Relaxed structures from a DFT study of Fe on Zr's site in PbZrO3 (Pbam)

They can include metastable forms and reference structures, such as a clean host or a free molecule. Learned potentials proposed many of the starting structures, and made any amorphous part.

A periodic cell (FeO48Pb16Zr15, charge -3, atomic moments summing to 3.2 μB), relaxed in r2SCAN with forces of up to 0.18 eV/Å left:
80
Lattice="-5.9157 0 8.2202 5.9157 0 8.2202 0 11.8259 0" pbc="T T T"
O -0.135 8.976 1.82
Zr -1.451 7.411 2.041
O -0.11 5.865 2.218
O -0.031 0.014 2.433
O 0.071 2.836 2.353
Pb -1.478 4.362 3.751
Pb 1.499 6.798 3.851
Pb 1.155 1.621 4.003
O -1.605 7.783 4.103
O 1.305 10.038 4.123
O -1.512 1.744 4.16
O 1.638 4.357 4.176
Pb -1.113 10.391 4.203
O 0.017 0.022 5.82
O -2.933 5.937 5.772
O 2.923 6.011 5.922
O 0.036 5.948 6.059
Zr -1.408 7.356 6.144
Zr 1.57 10.36 6.139
O -2.881 11.745 6.061
O 3.007 11.815 6.088
Zr -1.541 1.479 6.177
Zr 4.399 1.494 6.157
Zr 1.445 4.419 6.221
Zr -4.361 10.369 6.201
O 0.137 2.839 6.344
O -3.158 8.706 6.342
O 3.087 3.049 6.364
O -0.175 9.034 6.391
O 2.876 8.836 6.503
O -2.887 2.989 6.598
O -4.005 4.996 8.147
Pb 1.797 7.392 8.123
O -1.121 1.107 8.237
O 4.712 1.347 8.24
Pb 1.235 1.459 8.179
Pb -4.617 1.802 8.174
Pb 4.351 4.396 8.172
O 1.762 4.771 8.247
O 4.195 7.049 8.226
O -1.735 7.136 8.197
Pb 4.741 10.236 8.169
Pb -1.203 10.254 8.193
O -4.684 10.572 8.236
O 1.176 10.757 8.212
Pb -1.782 4.466 8.335
Pb -4.142 7.429 8.255
Fe -4.814 4.176 9.685
O -3.026 8.83 10.049
O 2.83 8.802 9.973
O -0.109 9.019 9.957
O 0.285 2.745 10.11
O -2.677 3.083 10.055
O 3.261 3.213 10.103
Zr -1.513 1.403 10.268
Zr 4.369 1.429 10.27
Zr 1.446 4.461 10.278
Zr -1.381 7.416 10.302
Zr -4.362 10.335 10.297
Zr 1.528 10.341 10.275
O -3.01 0.051 10.437
O 2.839 0.103 10.375
O 0.001 5.892 10.357
O -2.882 6.014 10.562
O 2.922 5.973 10.654
O -0.025 11.779 10.674
Pb -2.004 4.341 12.017
Pb 1.149 1.545 12.271
O -1.339 1.789 12.322
O 1.618 4.078 12.321
O -1.373 7.767 12.326
O 1.324 9.986 12.332
Pb 1.818 7.372 12.4
Pb -1.123 10.326 12.416
O 0.002 11.81 14.051
Zr 1.489 4.483 14.317
O 0.062 5.951 14.311
Zr -1.443 7.345 14.325
O 0.182 2.852 14.539
O -0.207 9.037 14.629

A periodic cell (FeO48Pb16Zr15, charge -3, atomic moments summing to 3.2 μB), relaxed in r2SCAN with forces of up to 0.10 eV/Å left:
80
Lattice="-5.9157 0 8.2202 5.9157 0 8.2202 0 11.8259 0" pbc="T T T"
Fe 0.987 4.791 1.743
O 0.226 2.75 1.847
O -0.058 8.878 1.767
Zr -1.426 7.398 2.072
O -0.066 11.708 2.289
O -0.11 5.98 2.795
Pb 1.261 1.847 3.763
O -1.248 1.715 4.078
O 1.622 4.109 4.14
Pb -1.611 4.56 4.104
Pb 1.616 7.166 4.075
O -1.686 7.827 4.127
O 1.319 10.024 4.096
Pb -1.112 10.49 4.102
O -2.917 5.871 5.729
O 2.913 5.972 5.832
O -0.013 5.887 5.904
O -0.052 11.691 5.927
O 3.068 11.75 6.027
O -2.931 11.82 5.974
Zr -1.481 1.464 6.128
Zr 4.397 1.496 6.135
Zr 1.594 10.364 6.121
Zr 1.464 4.43 6.189
Zr -1.435 7.388 6.185
Zr -4.325 10.348 6.186
O -3.072 8.762 6.328
O 0.165 2.828 6.407
O -2.805 3.004 6.383
O 3.047 2.977 6.375
O 2.858 8.768 6.453
O -0.067 8.89 6.464
Pb -1.13 10.287 8.124
O -1.152 1.126 8.206
O 4.748 1.122 8.188
Pb 1.284 1.55 8.152
Pb -4.644 1.673 8.243
Pb 4.367 4.473 8.242
O -4.085 4.633 8.161
O 1.763 4.796 8.222
O -1.749 7.007 8.198
O 4.165 7.007 8.245
Pb 1.757 7.439 8.157
Pb 4.781 10.341 8.23
O -4.686 10.681 8.202
O 1.254 10.688 8.213
Pb -1.814 4.325 8.286
Pb -4.235 7.193 8.421
O -0.098 8.961 9.944
O 0.299 2.729 10.016
O 3.183 3.089 10
O -3.028 8.805 10.014
O -2.631 3.043 10.116
O 2.817 8.727 10.056
Zr 4.39 1.465 10.227
Zr -1.456 1.392 10.25
Zr 1.45 4.437 10.264
O -0.043 5.838 10.344
Zr -1.396 7.399 10.268
Zr -4.329 10.343 10.268
Zr 1.553 10.341 10.259
O -2.96 0.027 10.391
O 2.929 0.025 10.414
O -3.041 6.056 10.565
O 2.987 5.877 10.672
O 0.027 11.757 10.674
Pb -2.008 4.392 11.973
Pb 1.198 1.466 12.308
O -1.262 1.806 12.317
O 1.522 4.044 12.305
O -1.427 7.693 12.322
O 1.349 9.952 12.322
Pb 1.842 7.452 12.361
Pb -1.1 10.327 12.447
O 0.045 11.817 13.981
Zr 1.443 4.437 14.311
Zr -1.419 7.362 14.344
O 0.049 5.931 14.398
O -0.188 9.036 14.585
O 0.163 2.841 14.669

A periodic cell (FeO48Pb16Zr15, charge +4, net moment 2 μB), relaxed in HSE06:
80
Lattice="-5.9157 0 8.2202 5.9157 0 8.2202 0 11.8259 0" pbc="T T T"
O -0.108 8.954 1.818
O 0.456 2.776 1.862
Fe 1.446 4.38 2.049
O 0.026 5.355 2.24
O -0.041 0.036 2.468
Pb 1.02 1.516 3.709
Pb -1.632 4.465 3.851
O -1.249 1.948 4.059
O 1.527 3.594 4.08
O -1.666 7.681 4.094
O 1.373 9.745 4.111
Pb 1.867 7.371 4.288
Pb -1.188 10.288 4.251
O 0.415 0.294 5.445
O 2.922 5.895 5.715
O 0.179 6.078 5.863
O -2.942 5.905 6.025
O -2.657 11.687 6.011
Zr -1.513 1.603 6.137
O 3.214 11.652 6.07
Zr 4.397 1.536 6.193
Zr 1.448 4.38 6.181
Zr -1.385 7.348 6.162
Zr 1.609 10.417 6.156
Zr -4.276 10.457 6.156
O -3.203 8.678 6.307
O 2.706 8.673 6.339
O -0.318 9.181 6.298
O -2.902 2.994 6.44
O 3.063 3.037 6.418
O 0.017 2.99 6.557
Pb -4.665 1.659 8.148
Pb 4.786 10.363 8.105
O 1.151 10.681 8.147
O -1.248 1.145 8.222
O 1.723 4.748 8.192
O -1.733 7.104 8.225
O 4.16 7.069 8.19
Pb -4.114 7.44 8.174
Pb 1.75 7.447 8.161
Pb -1.221 10.33 8.184
O -4.636 10.628 8.226
O 4.749 1.228 8.252
Pb 1.134 1.605 8.261
Pb -1.757 4.407 8.278
Pb 4.213 4.43 8.272
O -4.239 4.667 8.545
O -3.046 8.826 9.99
O 2.858 8.84 9.983
O -0.054 8.911 10.027
O 0.168 2.825 10.074
O -2.736 3.218 10.148
O 3.202 3.172 10.123
Zr 4.264 1.435 10.232
Zr 4.335 7.536 10.233
Zr -1.576 1.482 10.299
Zr 1.388 4.538 10.261
Zr -1.368 7.5 10.257
Zr -4.422 10.274 10.276
Zr 1.473 10.403 10.276
O 2.838 0.103 10.358
O -0.202 5.801 10.362
O 2.969 5.934 10.512
O -0.101 11.806 10.576
O -3.295 0.336 10.803
O -3.356 5.753 10.828
Pb -1.802 4.396 12.153
Pb 1.102 1.558 12.25
O -1.269 1.825 12.348
O 1.509 4.182 12.328
O -1.725 7.654 12.293
O 1.428 10.056 12.315
Pb 1.802 7.513 12.546
Pb -1.152 10.426 12.552
O 0.118 0.051 14.068
Zr 1.444 4.458 14.282
O 0.072 5.986 14.325
Zr -1.382 7.357 14.375
O -0.226 9.052 14.497
O 0.139 2.902 14.669

A periodic cell (FeO48Pb16Zr15, charge +3, net moment 3 μB), relaxed in HSE06 with forces of up to 0.12 eV/Å left:
80
Lattice="-5.9157 0 8.2202 5.9157 0 8.2202 0 11.8259 0" pbc="T T T"
O 0.338 3.114 1.78
O -0.114 8.902 1.775
Fe 1.373 4.515 1.995
O 0.079 5.703 2.121
O 0.013 0.072 2.331
O 1.557 4.121 3.904
Pb -1.749 4.363 3.897
Pb 1.136 1.492 4.018
O -1.338 1.849 4.075
Pb 1.742 7.444 4.134
O -1.566 7.58 4.094
O 1.315 10.027 4.097
Pb -1.111 10.253 4.282
O 3.305 5.529 5.485
O 0.059 0.04 5.85
O -2.825 5.804 6.022
O 0.284 6.085 6.032
O -2.872 11.748 5.989
O 3.077 11.762 5.977
Zr -1.546 1.477 6.141
Zr 1.454 4.391 6.14
Zr 4.398 1.539 6.184
Zr -1.345 7.287 6.178
Zr -4.355 10.389 6.155
Zr 1.598 10.385 6.16
O 0.105 2.92 6.325
O 2.668 8.581 6.296
O -3.179 8.675 6.277
O -0.263 9.075 6.294
O 2.962 2.935 6.51
O -2.899 2.981 6.499
Pb 1.212 1.565 8.123
O -1.241 1.228 8.229
O 4.699 1.31 8.24
Pb -4.712 1.705 8.225
Pb -1.815 4.396 8.186
O 1.674 4.759 8.193
O -1.676 7.107 8.246
O 4.128 7.051 8.153
Pb -4.14 7.39 8.21
Pb 1.768 7.447 8.197
Pb -1.157 10.233 8.15
Pb 4.797 10.207 8.241
O -4.7 10.611 8.198
O 1.194 10.577 8.22
Pb 4.191 4.311 8.271
O -4.213 4.737 8.424
O 0.276 2.737 10.043
O 3.174 3.123 10.131
O -2.766 3.234 10.138
O -3.088 8.746 10.078
O 2.892 8.786 10.058
O -0.095 8.864 10.059
Zr -1.499 1.436 10.233
Zr 4.443 7.385 10.244
Zr 4.288 1.347 10.274
Zr 1.382 4.437 10.275
Zr -1.462 7.428 10.307
Zr 1.518 10.284 10.295
Zr -4.352 10.382 10.266
O 2.829 0.055 10.425
O -2.984 0.071 10.473
O 2.916 5.905 10.499
O -3.144 5.849 10.594
O -0.075 0.016 10.727
O -0.419 5.51 10.735
Pb -2.064 4.399 11.907
Pb 1.218 1.448 12.227
O -1.394 2.318 12.335
O 1.669 4.138 12.344
O -1.661 7.72 12.323
O 1.334 9.976 12.326
Pb 1.855 7.462 12.527
Pb -1.18 10.349 12.46
O 0.028 0.092 13.944
Zr 1.453 4.439 14.328
O 0.232 6.081 14.308
Zr -1.359 7.322 14.33
O -0.246 9.029 14.554
O 0.116 2.939 14.724

A periodic cell (FeO48Pb16Zr15, charge +2), relaxed in HSE06:
80
Lattice="-5.9157 0 8.2202 5.9157 0 8.2202 0 11.8259 0" pbc="T T T"
O -0.206 9.011 1.829
O 0.512 3.222 1.89
Fe 1.33 4.728 2.061
O 0.175 5.851 2.14
O 0.092 0.176 2.327
O 1.513 4.333 3.908
Pb -1.814 4.393 3.921
Pb 1.098 1.587 4.027
O -1.32 1.86 4.088
O -1.671 7.659 4.118
O 1.306 10.014 4.104
Pb 1.84 7.528 4.217
Pb -1.11 10.282 4.292
O 0.057 0.059 5.777
O -2.917 5.85 5.956
O 2.914 5.958 5.992
Zr 1.429 4.472 6.088
O 0.1 6.024 6.112
O -2.826 11.738 6.057
O 3.047 11.802 6.062
Zr -1.528 1.511 6.162
Zr 4.407 1.519 6.168
O 3.094 3.085 6.226
Zr -1.425 7.311 6.181
Zr -4.351 10.43 6.172
Zr 1.561 10.457 6.17
O 0.151 2.874 6.325
O -3.265 8.641 6.319
O 2.69 8.713 6.257
O -0.294 9.079 6.287
O -2.871 3.008 6.545
Pb 1.777 7.38 7.999
Pb 4.792 10.221 8.146
O -1.119 1.162 8.206
Pb 1.191 1.652 8.158
Pb 4.096 4.355 8.244
O 1.725 4.583 8.187
O -1.794 7.181 8.235
O 4.181 7.175 8.198
Pb -1.199 10.287 8.162
O -4.703 10.564 8.213
O 1.152 10.614 8.203
O 4.729 1.421 8.269
Pb -4.717 1.735 8.285
Pb -4.147 7.442 8.257
Pb -1.846 4.378 8.368
O -4.25 4.747 8.467
O 2.771 8.749 10.034
O 0.314 2.756 10.12
O -2.59 3.04 10.147
O -3.194 8.666 10.103
O -0.169 8.947 10.058
O 3.253 3.119 10.156
Zr 4.28 1.335 10.287
Zr -1.499 1.35 10.259
Zr 1.4 4.497 10.257
O -0.126 5.806 10.346
Zr -1.388 7.433 10.266
Zr 4.313 7.533 10.265
Zr 1.477 10.334 10.277
Zr -4.383 10.366 10.278
O -2.92 11.763 10.394
O 2.899 11.812 10.373
O -3.123 5.703 10.459
O 3.057 5.827 10.46
O 0.02 11.771 10.689
Pb -1.911 4.255 12.082
Pb 1.123 1.547 12.244
O -1.251 1.795 12.334
O 1.672 4.153 12.344
O -1.692 7.587 12.302
O 1.353 9.964 12.344
Pb -1.133 10.365 12.48
Pb 1.769 7.503 12.596
O 0.017 11.815 14.075
O 0.113 5.975 14.295
Zr 1.459 4.443 14.357
Zr -1.388 7.293 14.364
O -0.248 9.017 14.519
O 0.192 2.86 14.613

A periodic cell (FeO48Pb16Zr15, charge +2, net moment 2 μB), relaxed in HSE06:
80
Lattice="-5.9157 0 8.2202 5.9157 0 8.2202 0 11.8259 0" pbc="T T T"
O 0.347 3.328 1.741
O -0.207 9.014 1.84
Fe 1.436 4.649 2.102
O 0.205 5.884 2.232
O 0.068 0.165 2.341
O 1.545 4.242 3.899
Pb -1.699 4.375 3.856
Pb 1.096 1.502 4.133
O -1.333 1.853 4.098
Pb 1.806 7.349 4.119
O -1.682 7.678 4.123
O 1.336 10.062 4.095
Pb -1.123 10.266 4.297
O 0.052 0.071 5.808
O 2.955 5.929 5.864
O -2.887 5.845 5.962
O 0.114 5.995 6.036
O -2.843 11.707 6.042
O 3.046 11.79 6.045
Zr -1.571 1.485 6.161
Zr 4.403 1.511 6.168
O 3.083 3.062 6.215
Zr 1.458 4.448 6.154
Zr -1.379 7.284 6.156
Zr -4.405 10.415 6.195
Zr 1.575 10.402 6.163
O 0.134 2.869 6.318
O -0.302 9.078 6.282
O -3.314 8.591 6.42
O 2.739 8.736 6.384
O -2.906 3.005 6.575
Pb 1.821 7.437 8.115
O -1.177 1.208 8.215
Pb 1.142 1.614 8.173
O 1.719 4.595 8.186
O -1.731 7.113 8.23
O 4.215 7.154 8.205
Pb 4.722 10.204 8.174
Pb -1.194 10.285 8.199
O 1.16 10.589 8.213
O -4.763 10.653 8.206
O 4.691 1.37 8.266
Pb -4.735 1.721 8.302
Pb -1.792 4.341 8.265
Pb 4.223 4.305 8.283
Pb -3.995 7.331 8.254
O -4.145 4.992 8.414
O -3.23 8.664 9.958
O 2.796 8.711 10.041
O 0.233 2.793 10.091
O -2.762 3.139 10.102
O 3.229 3.102 10.146
O -0.2 8.966 10.065
Zr 4.271 1.322 10.294
Zr -1.566 1.423 10.269
Zr 1.428 4.47 10.258
Zr -1.381 7.363 10.298
Zr 4.419 7.446 10.264
Zr 1.475 10.295 10.286
Zr -4.424 10.385 10.262
O -0.042 5.856 10.391
O -2.936 11.783 10.375
O 2.875 11.806 10.412
O 3.072 5.824 10.469
O -3.05 5.881 10.608
O -0.005 11.807 10.645
Pb -1.883 4.314 12.132
Pb 1.103 1.452 12.193
O -1.295 1.815 12.313
O 1.644 4.166 12.333
O -1.67 7.705 12.307
O 1.357 9.953 12.349
Pb 1.788 7.467 12.52
Pb -1.189 10.357 12.455
O 0.042 0.044 14.014
Zr 1.459 4.451 14.304
O 0.13 6.024 14.282
Zr -1.401 7.327 14.358
O -0.278 9.076 14.525
O 0.136 2.933 14.709

A periodic cell (FeO48Pb16Zr15, charge +1, net moment 3 μB), relaxed in HSE06 with forces of up to 0.10 eV/Å left:
80
Lattice="-5.9157 0 8.2202 5.9157 0 8.2202 0 11.8259 0" pbc="T T T"
O -0.137 8.93 1.798
O 0.338 3.105 1.896
Zr -1.431 7.376 2.042
Fe 1.445 4.497 2.072
O 0.088 5.735 2.183
O 0.023 0.085 2.357
Pb -1.65 4.371 3.817
O 1.537 4.239 3.936
Pb 1.109 1.518 4.058
O -1.316 1.849 4.094
Pb 1.795 7.258 4.08
O -1.622 7.621 4.104
O 1.314 10.045 4.112
Pb -1.09 10.295 4.289
O 0.02 0.026 5.825
O 2.926 5.917 5.822
O -2.972 5.9 5.978
O -2.884 11.774 6.021
O 3.019 11.799 6.046
O 0.062 5.959 6.051
Zr -1.557 1.505 6.155
Zr 4.388 1.491 6.174
O 3.11 3.086 6.227
Zr 1.423 4.447 6.156
Zr -1.405 7.321 6.184
Zr -4.348 10.391 6.178
Zr 1.583 10.38 6.162
O 0.157 2.843 6.343
O -3.18 8.7 6.288
O -0.246 9.05 6.322
O 2.773 8.737 6.418
O -2.875 3.023 6.5
O -1.198 1.21 8.225
Pb 1.137 1.581 8.191
Pb 4.192 4.345 8.227
O 1.755 4.62 8.188
O -1.77 7.115 8.23
O 4.177 7.052 8.213
Pb 1.816 7.451 8.184
Pb 4.789 10.207 8.189
Pb -1.172 10.297 8.189
O -4.702 10.577 8.212
O 1.17 10.623 8.217
O 4.694 1.37 8.255
Pb -4.709 1.777 8.276
Pb -1.869 4.411 8.324
Pb -4.142 7.409 8.265
O -4.235 4.646 8.445
O 2.851 8.744 10.032
O -0.136 8.936 10.031
O 0.205 2.8 10.08
O -3.125 8.738 10.058
O -2.842 3.143 10.176
O 3.228 3.135 10.171
Zr -1.559 1.438 10.283
Zr 4.302 1.354 10.283
Zr 1.401 4.479 10.268
O -0.083 5.845 10.343
Zr -1.402 7.413 10.273
Zr 1.522 10.314 10.281
Zr -4.364 10.357 10.284
O -2.969 0.012 10.418
O 2.878 0.021 10.401
O -3.128 5.83 10.521
O 2.983 5.883 10.535
O -0.039 11.803 10.621
Pb -1.899 4.357 12.216
Pb 1.1 1.495 12.262
O -1.294 1.817 12.322
O 1.564 4.152 12.334
O -1.668 7.617 12.304
O 1.321 9.996 12.323
Pb -1.124 10.372 12.43
Pb 1.867 7.426 12.482
O 0.004 11.824 14.024
Zr 1.447 4.445 14.315
O 0.034 5.927 14.307
Zr -1.418 7.328 14.355
O 0.168 2.854 14.642
O -0.224 9.007 14.559

A periodic cell (FeO48Pb16Zr15, net moment 4 μB), relaxed in HSE06:
80
Lattice="-5.9157 0 8.2202 5.9157 0 8.2202 0 11.8259 0" pbc="T T T"
O -0.165 8.969 1.812
O 0.302 3.078 1.91
Fe 1.376 4.528 2.075
Zr -1.435 7.387 2.052
O -0.116 5.857 2.234
O 0.047 0.1 2.357
Pb -1.634 4.462 3.803
O 1.54 4.229 3.973
Pb 1.115 1.536 4.068
O -1.298 1.844 4.102
Pb 1.767 7.251 4.071
O -1.687 7.694 4.119
O 1.32 10.027 4.111
Pb -1.097 10.31 4.269
O 0.053 0.04 5.801
O -2.968 5.894 5.925
O 2.907 5.929 5.858
O 0.034 5.952 6.008
O -2.842 11.741 6.038
Zr 1.423 4.461 6.141
O 3.031 11.796 6.052
Zr -1.541 1.502 6.155
Zr 4.407 1.492 6.175
O 3.106 3.07 6.236
Zr -1.423 7.328 6.181
Zr -4.339 10.389 6.181
Zr 1.586 10.385 6.154
O 0.159 2.847 6.348
O -3.195 8.685 6.343
O -0.251 9.054 6.317
O 2.78 8.752 6.432
O -2.873 2.994 6.495
O -1.142 1.155 8.214
Pb 1.185 1.585 8.154
Pb 4.17 4.376 8.2
O 1.747 4.62 8.198
O 4.146 7.044 8.212
O -1.776 7.125 8.224
Pb 1.816 7.474 8.2
Pb 4.787 10.228 8.184
Pb -1.162 10.29 8.192
O -4.687 10.566 8.216
O 1.165 10.64 8.213
O 4.7 1.367 8.255
Pb -4.691 1.83 8.288
Pb -1.889 4.378 8.343
Pb -4.15 7.434 8.265
O -4.253 4.58 8.396
O 2.822 8.784 9.97
O 0.294 2.727 10.089
O -2.652 3.05 10.148
O -3.142 8.715 10.068
O -0.132 8.916 10.051
O 3.248 3.179 10.17
Zr -1.501 1.382 10.269
Zr 4.338 1.407 10.283
Zr 1.39 4.475 10.276
O -0.163 5.78 10.337
Zr -1.408 7.41 10.267
Zr 1.546 10.341 10.283
Zr -4.369 10.363 10.284
O 2.914 0.049 10.384
O -2.925 11.784 10.412
O -3.192 5.836 10.486
O 2.883 5.944 10.589
O 0.005 11.758 10.671
Pb -1.907 4.294 12.136
Pb 1.135 1.539 12.266
O -1.251 1.798 12.33
O 1.519 4.136 12.339
O -1.688 7.591 12.3
O 1.369 9.983 12.33
Pb -1.097 10.371 12.432
Pb 1.835 7.422 12.472
O 0.017 11.807 14.04
Zr 1.444 4.453 14.337
O 0.026 5.923 14.341
Zr -1.433 7.322 14.355
O 0.168 2.851 14.635
O -0.223 8.992 14.558

A periodic cell (FeO48Pb16Zr15, charge -1, net moment 5 μB), relaxed in HSE06:
80
Lattice="-5.9157 0 8.2202 5.9157 0 8.2202 0 11.8259 0" pbc="T T T"
O -0.148 8.954 1.791
O 0.245 2.83 1.923
Fe 1.331 4.484 2.051
O 0.028 5.912 2.13
Zr -1.408 7.345 2.058
O -0.025 11.804 2.383
Pb 1.125 1.697 3.935
Pb 1.811 7.275 4.021
O -1.317 1.791 4.102
O 1.599 4.169 4.061
Pb -1.837 4.468 4.136
O -1.613 7.671 4.108
O 1.304 10.015 4.11
Pb -1.09 10.422 4.107
O -2.97 5.898 5.818
O 2.901 5.96 5.843
O -0.07 11.743 5.873
O -2.985 0.028 6.012
O -0.038 5.878 6.025
O 2.973 0.002 6.063
Zr 1.411 4.468 6.148
Zr 1.558 10.384 6.14
Zr -1.532 1.464 6.155
Zr 4.365 1.478 6.166
Zr -1.418 7.372 6.186
Zr -4.346 10.352 6.187
O 0.207 2.805 6.34
O -3.129 8.733 6.286
O -2.774 3.081 6.377
O 3.135 3.09 6.357
O 2.813 8.789 6.441
O -0.136 8.938 6.444
O -1.186 1.215 8.222
O 4.746 1.254 8.226
Pb 1.175 1.592 8.197
Pb 4.114 4.382 8.228
O 1.762 4.693 8.213
O -1.786 7.103 8.224
O 4.152 7.067 8.211
Pb 1.804 7.504 8.183
Pb 4.77 10.236 8.212
Pb -1.12 10.272 8.179
O -4.704 10.642 8.215
O 1.196 10.666 8.224
Pb -4.731 1.663 8.275
Pb -1.876 4.343 8.317
O -4.196 4.647 8.258
Pb -4.161 7.283 8.419
O 2.812 8.762 10.03
O -0.15 8.97 10.013
O 0.203 2.811 10.062
O -2.737 3.081 10.149
O 3.147 3.087 10.053
O -3.137 8.735 10.089
Zr -1.518 1.421 10.282
Zr 4.353 1.464 10.267
Zr 1.41 4.457 10.286
Zr -1.388 7.385 10.275
Zr -4.362 10.364 10.275
Zr 1.555 10.361 10.278
O -2.977 0.016 10.395
O 2.947 0.017 10.403
O -0.042 5.869 10.381
O -3.03 5.94 10.518
O 2.964 5.894 10.615
O -0.009 11.796 10.641
Pb -1.939 4.356 12.124
O -1.313 1.799 12.335
O 1.629 4.104 12.336
O -1.636 7.666 12.315
O 1.317 10.01 12.325
Pb 1.131 1.479 12.391
Pb 1.871 7.436 12.422
Pb -1.092 10.358 12.395
O -0.014 11.805 14.009
O 0.015 5.924 14.302
Zr 1.403 4.454 14.389
Zr -1.427 7.351 14.362
O 0.209 2.798 14.576
O -0.198 9.003 14.577

A periodic cell (FeO48Pb16Zr15, charge -2, net moment 4 μB), relaxed in HSE06 with forces of up to 0.16 eV/Å left:
80
Lattice="-5.9157 0 8.2202 5.9157 0 8.2202 0 11.8259 0" pbc="T T T"
O -0.189 9.024 1.795
O 0.232 2.723 1.928
Fe 1.363 4.403 2.025
O 0.119 6.12 2.148
Zr -1.416 7.376 2.061
O -0.032 11.791 2.4
Pb 1.123 1.69 3.912
Pb 1.697 7.172 3.946
O -1.328 1.777 4.11
Pb -1.826 4.471 4.134
O -1.6 7.704 4.111
O 1.284 10.018 4.115
Pb -1.102 10.409 4.092
O 1.63 4.134 4.165
O -2.947 5.901 5.757
O 2.912 5.965 5.862
O -0.081 11.739 5.882
O -3.003 0.037 6.016
O -0.029 5.888 6.019
O 2.962 0.006 6.066
Zr 1.549 10.376 6.133
Zr -1.532 1.458 6.156
Zr 4.359 1.475 6.17
Zr 1.411 4.457 6.175
Zr -1.428 7.377 6.198
O -3.115 8.751 6.245
Zr -4.352 10.341 6.196
O 0.192 2.808 6.395
O -2.764 3.084 6.364
O 3.139 3.078 6.443
O 2.828 8.811 6.455
O -0.132 8.937 6.456
O -1.188 1.186 8.224
O 4.755 1.209 8.221
Pb 1.181 1.577 8.205
Pb 4.128 4.376 8.238
O -4.134 4.747 8.157
O 1.799 4.733 8.238
O -1.788 7.102 8.221
O 4.154 7.091 8.212
Pb 1.805 7.502 8.164
Pb 4.745 10.238 8.198
Pb -1.136 10.257 8.165
O -4.712 10.666 8.216
O 1.179 10.676 8.221
Pb -4.734 1.614 8.269
Pb -1.864 4.33 8.286
Pb -4.241 7.177 8.485
O 3.156 3.08 10.028
O 2.766 8.76 10.034
O -0.18 9.008 10.005
O 0.212 2.814 10.062
O -2.703 3.069 10.118
O -3.15 8.729 10.122
Zr -1.521 1.412 10.277
Zr 4.362 1.461 10.266
Zr 1.413 4.456 10.285
Zr -1.394 7.39 10.28
Zr -4.372 10.339 10.277
Zr 1.537 10.368 10.271
O -2.995 0.021 10.393
O 2.944 0.005 10.407
O -0.005 5.896 10.379
O -2.982 5.962 10.546
O 3.007 5.878 10.621
O -0.006 11.813 10.649
Pb -1.974 4.349 12.101
O -1.34 1.796 12.34
O 1.666 4.091 12.317
O -1.551 7.695 12.318
O 1.297 10.017 12.326
Pb 1.126 1.469 12.402
Pb 1.871 7.459 12.412
Pb -1.099 10.316 12.408
O -0.015 11.813 14.012
O 0.029 5.944 14.285
Zr -1.44 7.351 14.341
Zr 1.399 4.456 14.368
O 0.205 2.804 14.573
O -0.203 9.024 14.577

A periodic cell (FeO48Pb16Zr15, charge -3, net moment 3 μB), relaxed in HSE06:
80
Lattice="-5.9157 0 8.2202 5.9157 0 8.2202 0 11.8259 0" pbc="T T T"
O -0.24 9.092 1.826
O 0.278 2.61 1.923
Fe 0.788 4.506 2.078
O 0.282 6.388 2.146
Zr -1.467 7.47 2.09
O -0.006 11.785 2.482
Pb -1.573 4.353 3.821
Pb 1.19 1.666 3.908
Pb 1.754 7.292 3.884
O -1.269 1.826 4.14
O 1.518 4.146 4.144
O -1.622 7.629 4.127
O 1.31 9.983 4.141
Pb -1.086 10.409 4.202
O 2.95 5.92 5.908
O -0.007 11.781 5.877
O -2.996 5.95 5.986
O -2.899 11.812 6.023
O 0.034 5.928 6.098
O 3.062 11.744 6.06
Zr -1.505 1.505 6.186
Zr 4.368 1.513 6.182
Zr 1.44 4.454 6.198
Zr -1.402 7.317 6.219
O -3.124 8.747 6.202
Zr -4.318 10.384 6.205
Zr 1.579 10.384 6.161
O 3.026 2.964 6.304
O -0.15 8.968 6.413
O 0.141 2.847 6.474
O -2.876 2.978 6.536
O 2.835 8.78 6.49
Pb 1.81 7.459 8.149
Pb 4.748 10.269 8.15
O -1.152 1.123 8.24
O 4.707 1.176 8.238
Pb 1.19 1.644 8.209
Pb -4.669 1.699 8.224
O -4.29 4.681 8.246
O 4.204 7.058 8.234
O -1.717 7.261 8.25
Pb -1.125 10.219 8.157
O -4.68 10.608 8.231
O 1.201 10.639 8.228
O 1.795 4.623 8.259
Pb -2.017 4.355 8.435
Pb 4.213 4.504 8.438
Pb -4.22 7.166 8.468
O 2.777 8.741 9.993
O -0.175 9.055 10.04
O 0.227 2.809 10.058
O -2.684 2.975 10.143
O 3.188 3.05 10.199
O -3.202 8.689 10.208
Zr -1.488 1.352 10.283
Zr 4.391 1.387 10.269
Zr 1.417 4.465 10.323
Zr -1.351 7.394 10.298
Zr -4.385 10.343 10.293
Zr 1.538 10.352 10.291
O 0.049 5.939 10.357
O -2.954 11.79 10.421
O 3.093 5.81 10.481
O -2.873 5.963 10.517
O 2.992 11.771 10.456
O 0.084 0.012 10.668
Pb -2.093 4.329 12.039
O -1.272 1.748 12.343
O 1.53 4.14 12.344
O -1.522 7.712 12.344
O 1.326 9.987 12.341
Pb 1.118 1.501 12.359
Pb -1.082 10.3 12.486
Pb 1.836 7.458 12.63
O 0.054 11.819 14.043
O 0.069 5.981 14.306
Zr 1.436 4.455 14.367
Zr -1.439 7.314 14.355
O 0.16 2.825 14.636
O -0.206 9.031 14.554
